DFT results

NiPdSe2 [P-1]
functional: r2SCAN
field gradient Vzz (Ni): -2.54 ×10²¹ V/m²
field gradient's asymmetry (Ni): 0.67
quadrupole coupling size (Ni): 9.94 MHz
highest NQR line (Ni): 5.33 MHz

SrCaAg2F6 [P21/c]
functional: r2SCAN
elastic constant (C46): 1.6 GPa

ZnHfF6 [R-3]
functional: r2SCAN
mean electron effective mass: 0.59 m_e

Bi3SbO7 [C2221]
functional: HSE06
calculated least direct gap: 3.43 eV
calculated band gap with spin-orbit coupling: 2.73 eV
calculated least direct gap with spin-orbit coupling: 2.85 eV
observed: Bi3SbO7 (P-1): band gap 2.71 eV (powder, UV-vis diffuse reflectance)

LiHfPdIn [F-43m]
functional: r2SCAN
distance to the next valence band: 0.38 eV

MgAg5Al2 [I4/mmm]
functional: r2SCAN
interband ε2 (3 eV): 12
interband ε2 (5 eV): 3.0

Na3In3HfS8 [R-3m]
functional: HSE06
calculated least direct gap: 2.51 eV
calculated band gap with spin-orbit coupling: 2.37 eV
calculated least direct gap with spin-orbit coupling: 2.43 eV

ZnSe [R3m]
functional: r2SCAN
mean electron effective mass: 0.13 m_e
observed: ZnSe (zincblende, F-43m): electron mass 0.14 m_e (300 K)

CuNiRhO4 [Imma]
functional: r2SCAN+U
site moments (Cu): 0.57 μB
site moments (Ni): -1.48 μB
site moments (Rh): 0.40 μB

Rb2Y2SeS3 [P3m1]
functional: r2SCAN+rVV10 shifted to the HSE06 gap
refractive index at 589 nm (across c): 2.31
refractive index at 589 nm (along c): 2.20

huntite-type thulium aluminum borate
functional: r2SCAN
remark: 4f levels left out
gap slope with pressure: 11.2 meV/GPa
calculated gap slope with log volume: -2.24 eV
calculated least direct gap slope with log volume: -2.22 eV
hydrostatic bulk modulus: 200 GPa

La4RhGe [P21/m]
functional: r2SCAN
mean Bader charge (La): 1.00 e
mean Bader charge (Rh): -2.07 e
mean Bader charge (Ge): -1.92 e